Calculated properties

When trigonal Al3Cu2 [P-3m1] is calculated with EAM (force field), the mean atomic volume is 16.0 Å^3/atom.
We ran PET-OMat-S (machine-learned potential) on monoclinic Zr2HfCo6Si6 [C2/m] (-1.5% uniaxial strain parallel to [100]) and found that its mean atomic volume is 13.4 Å^3/atom.
When hexagonal MgS [P63mc] is calculated with LDA, the mean atomic volume is 21.9 Å^3/atom. As measured, MgS (Fm-3m) has a volume of 17.61 Å³/atom (diffraction).
When trigonal SnCdCu2O4 [P-3m1] (at 1 GPa) is calculated with LDA, the mean atomic volume is 11.9 Å^3/atom.
We ran r²SCAN on cubic Ti2MgO4 [Fd-3m] and found that its mean atomic volume is 10.9 Å^3/atom.
We ran PET-OMat-S (machine-learned potential) on tetragonal perovskite TaSrNO2 ((100)-plane biaxial strain: +4.5%) and found that its mean atomic volume is 14.1 Å^3/atom.
When Pd3Cu3Sn2 [R-3m] is calculated with GGA-PBE, the mean atomic volume is 15.8 Å^3/atom.
We ran GGA-PBE on cubic ZnMgY4Se8 [F-43m] (at 0.5 GPa) and found that its mean atomic volume is 27.7 Å^3/atom.
We ran GGA-PBEsol on Ag [Fm-3m] and found that its mean atomic volume is 16.6 Å^3/atom. As measured, Ag (Fm-3m) has a volume of 16.87 Å³/atom (diffraction).
We ran PET-OMat-S (machine-learned potential) on tetragonal TiSi2C3 [I-4m2] ((001)-plane biaxial strain: -1%) and found that its mean atomic volume is 11.3 Å^3/atom.
When tetragonal PdRuFe2 [P4/mmm] is calculated with GGA-PBE (remark: not the ground state), the mean atomic volume is 13.2 Å^3/atom.
We ran LDA on monoclinic Zn2MgO3 [Cm] (Cm chemical order, 44% hetero-pairs) and found that its mean atomic volume is 11.4 Å^3/atom.
We ran SevenNet-l3i5 (machine-learned potential) on 3C-SiC and found that its mean atomic volume is 10.5 Å^3/atom. In experiments on it, the volume is 10.35 Å³/atom (diffraction).
We ran PET-MAD-S 1.6 (machine-learned potential) on tetragonal AlGaIn2P4 [I-4] ((100)-plane biaxial strain: +2%) and found that its mean atomic volume is 23.3 Å^3/atom.
We ran r²SCAN+D3(BJ) on hexagonal GaS [P63/mmc] (initialized in the NiAs-type phase) and found that its mean atomic volume is 17.6 Å^3/atom.
When Si2As2O [Cmc21] (-0.75% biaxial strain in the (100) plane) is calculated with PET-OMat-S (machine-learned potential), the mean atomic volume is 20.6 Å^3/atom.